First-principles data

Experiment gives CsPbI3 (Pnma) a volume of 44.51 Å³/atom (295 K, diffraction). We ran PET-MAD-S 1.6 (machine-learned potential) on CsPbI3 (Cmcm) and found that its average volume per atom is 46.6 Å³/atom. Experiment gives KCdCO3F (P-6m2) a = 5.129, c = 4.428 Å (hexagonal KCaCO3F-type, 300 K, powder XRD). We ran DFT (r2SCAN) on KCdCO3F (P-6m2) and found that its length of lattice vector a is 5.052 Å, its length of lattice vector c is 4.435 Å, its theoretical density is 3.904 g/cc and its mean nearest-neighbor separation is 1.763 Å. When trigonal Fe₃Ir₂Ni₅ (P3m1, No. 156) (+1.5% uniaxial strain along [0001]) is calculated with DFT-PBEsol, the length of lattice vector a is 2.566 Å, the length of lattice vector c is 20.46 Å, the theoretical density is 12.03 g/cc, the mean nearest-neighbor separation is 2.491 Å, the shortest center-to-vertex distance in the Ni coordination polyhedron is 2.453 Å and the distance from Ni to its farthest first-shell neighbor is 2.588 Å. We ran SevenNet-0 (machine-learned potential) on triclinic CaTi₂O₅ (P-1, No. 2) and found that its bulk modulus B_0 is 78 GPa. Experiment gives unstrained HgO (Pnma) a band gap of 2.15 eV (300 K). We ran ωB97X on montroydite (HgO) (Pnma) (-0.8% biaxial strain in the (010) plane) and found that its theoretical bandgap is 7.40 eV. When orthorhombic AlMo₅W₃ (Imm2, No. 44) is calculated with PET-OMat-S (machine-learned potential), the Hill shear modulus is 103.3 GPa, the aggregate Young's modulus Y (VRH) is 271.2 GPa, the Hill-averaged Poisson ratio is 0.313, the longitudinal wave speed c_L in a polycrystal is 5.541 km s⁻¹, the S-wave velocity of the polycrystalline material is 2.890 km s⁻¹ and the elastic-constant Debye temperature T_D is 383.7 K. In the lab, C10H8Cl2F2N2Pt (P-1) at ambient pressure shows a volume of 11.95 Å³/atom (150 K, diffraction). When triclinic C₁₀H₈Cl₂F₂N₂Pt (P-1, No. 2) (at 1 GPa) is calculated with r²SCAN+D3(BJ), the average volume per atom is 10.8 Å³/atom. We ran hybrid DFT (HSE06) on tetragonal Cs₂ScI₅ (P4/mmm, No. 123) (+1.5% uniaxial strain along [001], other dimensions held) and found that its theoretical bandgap is 3.08 eV. When monoclinic Al₅GaNP₃As₂ (Pm, No. 6) is calculated with PBEsol+D3(BJ) (remark: doubtful: the gap is so narrow that the bands may be crossed or inverted), the theoretical min. direct gap is 0.087 eV. When orthorhombic HfSi₂O₆ (C222, No. 21) is calculated with PBE0@PBE, the theoretical min. direct gap is 7.745 eV. When monoclinic YScTe₄ (C2/m, No. 12) is calculated with DFT (LDA), the theoretical bandgap is 0.00 eV. When tetragonal CsClF (I4/mmm, No. 139) is calculated with HSEsol, the theoretical min. direct gap is 4.865 eV. We ran hybrid DFT (HSE06) on tetragonal Rb₃SeO₄F (I4/mcm, No. 140) (on the lattice of K3SeO4F) and found that its mean nearest-neighbor separation is 2.131 Å and its mean radius of the first coordination shell around the rubidium site is 2.895 Å. When monoclinic TiTaO₄ (P2/c, No. 13) is calculated with MACE-MPA-0 (machine-learned potential) (remark: without LO-TO splitting), the ω_max(Γ) is 610 cm-1. We ran SevenNet-l3i5 (machine-learned potential) on rhombohedral Sc₆TaO₁₂ (R-3, No. 148) (remark: without LO-TO splitting) and found that its ω_max(Γ) is 739 cm-1. We ran DFT (r2SCAN) on Nb2AsP (Cm) (+3% uniaxial strain along [001]) and found that its distance from As to its farthest first-shell neighbor is 2.643 Å and its mean transverse normal strain is -0.953 %. When hexagonal Pd₃InSn₂ (P6/mmm, No. 191) (on the lattice of Ni3InSn2) is calculated with WC, the average DOS within approximately ±0.2 eV of the Fermi level is 0.257 states/eV per atom. When monoclinic Sn₆S₂PoTe₃ (C2/m, No. 12) (+2.25% uniaxial strain along [010]) is calculated with DFT (r2SCAN), the optical reflectance for 589 nm light is 65.86 %, the 589 nm extinction coefficient is 4.700, the index of refraction n for 193 nm light is 1.223 and the 193 nm extinction coefficient is 1.518. When orthorhombic Cu₂In₃Bi (Fmm2, No. 42) is calculated with DFT (r2SCAN), the bulk modulus B_0 is 68 GPa. We ran DFT-PBEsol on tetragonal Hf₅Mn₄Ru (P4/mmm, No. 123) and found that its lowest optical phonon frequency at Γ (imaginary shown as negative) is 41.47 cm-1. When tetragonal HgCdSeTe (P-4m2, No. 115) is calculated with DFT-PBEsol, the average volume per atom is 31.4 Å³/atom. When unstrained Fe (Im-3m) is measured, the band gap is 0 eV (a metal, no gap). We ran HSEsol on hcp Fe (+1% uniaxial strain along [1-100]) and found that its theoretical bandgap is 0.00 eV. We ran PBEsol+SOC on rhombohedral AgTmS₂ (R-3m, No. 166) (on the lattice of KTmS2) and found that its magnetic moment is 0.42 μ_B/atom. We ran DFT-PBEsol on CoNiFe6 (Cmmm) (+4.5% shear strain between [010] and [100]) and found that its theoretical bandgap is 0.00 eV. We ran DFT (r2SCAN) on orthorhombic Ba₅Bi₄ (Cmce, No. 64) (remark: doubtful: the gap is so narrow that the bands may be inverted) and found that its conduction-band effective mass is 0.56 m₀. When trigonal AgInTe₂ (P3m1, No. 156) (+1.6% biaxial strain in the (0001) plane) is calculated with DFT (LDA), the average DOS within approximately ±0.2 eV of the Fermi level is 0.176 states/eV per atom and the Fermi-surface average of v_F is 2.879 10⁵ m/s. We ran hybrid DFT (HSE06) on trigonal Zr₂N₂Te (P-3m1, No. 164) (+0.75% uniaxial strain along [11-20]) and found that its theoretical bandgap is 0.00 eV. We ran HSE06+D3 on triclinic C₆H₂Ga₂Cl₂O₄ (P-1, No. 2) and found that its distance from Cl to its farthest first-shell neighbor is 2.123 Å. When trigonal TiSnPtS₆ (P3m1, No. 156) is calculated with LAK, the theoretical bandgap is 0.60 eV. When rhombohedral Sr₂RuRhO₆ (R-3, No. 148) is calculated with CHGNet 0.3.0 (machine-learned potential), the lowest optical phonon frequency at Γ (imaginary shown as negative) is 74.02 cm-1. When CuInSi2O6 (R3) (-0.5% biaxial strain in the (0001) plane) is calculated with hybrid DFT (HSE06), the strain along the (0001) plane normal is 0.331 %. Experiment gives unstrained SeO2 (P42/mbc) a volume of 14.75 Å³/atom (286 K, diffraction). When orthorhombic SeO₂ (Pmc2₁, No. 26) (-0.75% biaxial strain in the (100) plane) is calculated with rev-vdW-DF2 (remark: doubtful: it relaxed to a cell whose proportions differ from the given one's by over 8%), the average volume per atom is 14.0 Å³/atom.